We ran LDA on BaPbTi₂O₆ [P4/mmm] (-2.25% biaxial strain in the (001) plane) and found that its mean atomic volume is 12 A^3/atom. We ran SevenNet-l3i5 (machine-learned potential) on Sc₆CoTe₂ [P6̄2m] and found that its mean atomic volume is 22 A^3/atom. When MgZn₃Se₄ [P3m1] (+4.5% biaxial strain in the (0001) plane) is calculated with PBEsol+D3(BJ), the mean atomic volume is 24 A^3/atom. We ran LDA on C16 Al₂Cu and found that its mean atomic volume is 14 A^3/atom. In the lab, it shows a volume of 14.96 Å³/atom (diffraction).